{"compound": "chalcopyrite ZnGeSb2", "method": "r2SCAN meta-GGA", "shear modulus [GPa]": 32, "Young's modulus [GPa]": 80}
{"compound": "Heusler Co2FeGe (110) surface", "method": "RPBE", "adsorption energy of H by RPBE [eV]": -0.56, "adsorption energy of CH3 by RPBE [eV]": 0.73, "adsorption energy of H less that of CH3 by RPBE [eV]": -1.29}
{"compound": "orthorhombic VMo (001) surface", "space_group": "No. 65", "system": "slab: large", "method": "BEEF-vdW, on RPBE's structures", "adsorption energy of N by BEEF-vdW [eV]": -2.30, "adsorption energy of O by BEEF-vdW [eV]": -2.78, "adsorption energy of N less that of O by BEEF-vdW [eV]": 0.48}
{"compound": "monoclinic Zr2V3Si4", "space_group": "No. 14", "method": "r2SCAN meta-GGA", "energy of formation [eV/atom]": -0.83}
{"compound": "tetragonal Ag2BeSiTe4", "space_group": "No. 82", "method": "r²SCAN+rVV10", "bulk modulus [GPa]": 53}
{"compound": "rhombohedral Fe5Ir4", "space_group": "No. 166", "method": "r2SCAN meta-GGA", "calculated band gap [eV]": 0.00}
{"compound": "monoclinic Sr2AlO3Br", "space_group": "No. 14", "method": "r²SCAN+U, at the ground state's structure", "estimated depth of Ce³⁺'s 5d level below the conduction band [eV]": 0.86}
{"compound": "SrCa2F6", "space_group": "I4/mmm", "method": "a hybrid's calculation of manganese's light (HSE06 ΔSCF on r²SCAN+U's structure, scaled to measurement)", "energy of Mn²⁺'s emission [eV]": 2.404}
{"compound": "Ta2CH2", "space_group": "P-3m1", "method": "r2SCAN meta-GGA", "share of the equilibrium shape on {0001} [%]": 34.9}
{"compound": "monoclinic AgGa15Bi8P8", "space_group": "No. 5", "method": "r²SCAN+rVV10", "net moment [μB/atom]": 0.00}
{"compound": "LuRhIn", "space_group": "Pnma", "method": "r2SCAN meta-GGA", "volume [Å³/atom]": 20.3, "measured": "volume = 20.16 Å³/atom (diffraction)"}
{"compound": "tetragonal Cr8Ru", "space_group": "No. 139", "method": "r²SCAN+rVV10", "net moment [μB/atom]": 0.00}
{"compound": "SrTiSi2O7", "space_group": "Cmcm", "method": "HSE06 hybrid DFT", "calculated band gap [eV]": 5.75}
{"compound": "orthorhombic LiSrYS3", "space_group": "No. 62", "method": "r2SCAN meta-GGA", "volume [Å³/atom]": 22.4}
{"compound": "tetragonal Mg2CdZn2Te5", "space_group": "No. 119", "system": "phosphorus on the tellurium site (PTe)", "method": "r²SCAN+rVV10, against HSE06's band edges", "defect's acceptor level, above the valence-band top [eV]": 0.37, "defect's deepest level, from the nearer band edge [eV]": 0.37}
{"compound": "cubic ZrNi4In (110) surface", "space_group": "No. 216", "system": "without spin polarization", "method": "GGA-PBEsol", "work function [eV]": 4.36}
{"compound": "monoclinic Ti3Nb2Mo", "space_group": "No. 11", "method": "r2SCAN meta-GGA", "energy of formation [eV/atom]": -0.03}
{"compound": "hexagonal Sc3Hf2Sb3 (11-22) surface", "space_group": "No. 193", "method": "r2SCAN meta-GGA", "surface energy [J/m2]": 1.27}
{"compound": "perovskite KZnF3", "space_group": "No. 221", "method": "r2SCAN meta-GGA", "energy of formation [eV/atom]": -2.84}
{"compound": "tetragonal Ag2MgGeTe4", "space_group": "No. 82", "method": "HSE06 hybrid DFT", "volume [Å³/atom]": 32.1}
{"compound": "monoclinic Ba2SnTe3", "space_group": "No. 15", "system": "without spin polarization", "method": "HSEsol", "energy of formation [eV/atom]": -1.41}
{"compound": "triclinic Zn12Ge5SiO24 (02-1) surface", "space_group": "No. 1", "method": "r2SCAN meta-GGA", "surface energy [J/m2]": 1.19}
{"compound": "AuCu3-type LaSn3 (221) surface", "method": "r2SCAN meta-GGA", "surface energy [J/m2]": 0.59}
{"compound": "Ag8In3", "space_group": "P21/m", "system": "(001) surface", "method": "r2SCAN meta-GGA", "work function [eV]": 4.13}